We ran DFT (r2SCAN) on TiNbNi2Zn2 in No. 164 (uniaxial [1-100] strain of -2%) and found that its wavenumber of the lowest-lying optical phonon at the Brillouin zone centre (negative if imaginary) is 103.3 cm-1.

We ran DFT (r2SCAN) on Ti in No. 191 (uniaxial [0001] strain of +0.75%) and found that its wavenumber of the lowest-lying optical phonon at the Brillouin zone centre (negative if imaginary) is 149.7 cm-1.

We ran PET-OMAD-S (machine-learned potential) on ordered BaMg0.5Cd1.5Ge2 in No. 21 and found that its wavenumber of the lowest-lying optical phonon at the Brillouin zone centre (negative if imaginary) is 34.92 cm-1.

We ran DFT-PBEsol on Cd5S3SeTe in Imm2 and found that its wavenumber of the lowest-lying optical phonon at the Brillouin zone centre (negative if imaginary) is 29.33 cm-1.

When ordered MgS0.5Se0.5 in No. 166 ((0001) plane strained biaxially by -1%) is calculated with DFT (r2SCAN), the wavenumber of the lowest-lying optical phonon at the Brillouin zone centre (negative if imaginary) is 142.1 cm-1, the average lattice thermal conductivity at room temperature is 6.324 W/(m·K), the lattice thermal conductivity κ⊥ (normal to c) at room temperature is 6.319 W/(m·K), the phonon thermal conductivity along the c-axis at room temperature is 6.335 W/(m·K) and the isotropic average of the lattice thermal conductivity tensor at room temperature in the absence of isotopic disorder is 6.541 W/(m·K).

We ran DFT-PBEsol on TaNbCuAl3 in R3m (-2% uniaxial strain along [1-100]) and found that its wavenumber of the lowest-lying optical phonon at the Brillouin zone centre (negative if imaginary) is 123.1 cm-1.

When LiRu2Si in No. 225 (same cell size and shape as LiCo2Si) is calculated with DFT (r2SCAN), the wavenumber of the lowest-lying optical phonon at the Brillouin zone centre (negative if imaginary) is 274.2 cm-1.

We ran hybrid DFT (HSE06) on ScZnIn2 in No. 123 and found that its wavenumber of the lowest-lying optical phonon at the Brillouin zone centre (negative if imaginary) is 87.19 cm-1.

When MgZrZn in No. 129 ((001) plane strained biaxially by +3.6%) is calculated with PET-MAD-S 1.6 (machine-learned potential), the wavenumber of the lowest-lying optical phonon at the Brillouin zone centre (negative if imaginary) is 62.34 cm-1.

When Ni2B in No. 194 (same cell size and shape as Pt2B) is calculated with DFT (r2SCAN), the wavenumber of the lowest-lying optical phonon at the Brillouin zone centre (negative if imaginary) is -62.10 cm-1.

When La3CuGe3 in No. 44 ((001) plane strained biaxially by -1%) is calculated with DFT (r2SCAN), the wavenumber of the lowest-lying optical phonon at the Brillouin zone centre (negative if imaginary) is 55.00 cm-1.

When tetragonal scheelite BiVO4 in I41/a is calculated with DFT (r2SCAN), the wavenumber of the lowest-lying optical phonon at the Brillouin zone centre (negative if imaginary) is 55.50 cm-1.

When 4H-ZnS in P63mc is calculated with r2SCAN+D3(BJ), the wavenumber of the lowest-lying optical phonon at the Brillouin zone centre (negative if imaginary) is 56.36 cm-1, the average ε∞ is 5.414, the direction-averaged n(0) is 2.327 and the refractive index difference ne − no is 0.013. Measurements on ZnS (F-43m) find a refractive index of 2.364 (at 600 nm, minimum deviation in a prism). Measurements on ZnS (cubic, F-43m) find an electronic permittivity of 5.1 (298 K). Measurements on ZnS (wurtzite, P63mc) find a size of the birefringence of 0.02.

When Ti2NiSi2 in P4/mbm is calculated with DFT-PBEsol, the wavenumber of the lowest-lying optical phonon at the Brillouin zone centre (negative if imaginary) is 138.3 cm-1, the phonon-induced electrical resistivity parallel to the basal plane at room temperature is 53.91 μΩ·cm, the phonon-limited resistivity along the c axis at room temperature is 50.06 μΩ·cm, the λ is 0.248 and the electronic MFP λe (T = 300 K) is 4.624 nm.

We ran DFT (r2SCAN) on CsKScBiS4 in No. 10 and found that its wavenumber of the lowest-lying optical phonon at the Brillouin zone centre (negative if imaginary) is 49.14 cm-1, its average ε∞ is 6.042 and its direction-averaged n(0) is 2.458.

We ran PET-OMat-S (machine-learned potential) on CaYS2 in R-3m and found that its wavenumber of the lowest-lying optical phonon at the Brillouin zone centre (negative if imaginary) is 155.4 cm-1.